{"compound": "BaSr₄La₄", "space_group": "I4/mmm", "method": "HSE12s", "mean atomic volume [Å3/atom]": 48.1}
{"compound": "Bi₂LaInO₆", "space_group": "R3", "method": "r2SCAN", "mean atomic volume [Å3/atom]": 15.9}
{"compound": "Zn2InSb2", "space_group": "I4/mmm", "system": "+1.2% biaxial strain in the (110) plane", "method": "vdW-DF3-opt1", "mean atomic volume [Å3/atom]": 24.4}
{"compound": "Ir4CuPd3", "space_group": "Fmm2", "method": "PBEsol", "mean atomic volume [Å3/atom]": 14.0}
{"compound": "Cu", "space_group": "Fm3̄m", "method": "r2SCAN", "mean atomic volume [Å3/atom]": 11.5, "measured": "volume = 11.58 Å³/atom (diffraction)"}
{"compound": "NiPdSi", "space_group": "P4/nmm", "method": "MS-B86bl", "mean atomic volume [Å3/atom]": 13.7}
{"compound": "Cr₂OSBr₂", "space_group": "Pmmn", "method": "rVV10", "mean atomic volume [Å3/atom]": 20.6}
{"compound": "LaAsO₃", "space_group": "R3m", "method": "PBEsol0+SOC", "mean atomic volume [Å3/atom]": 19.7}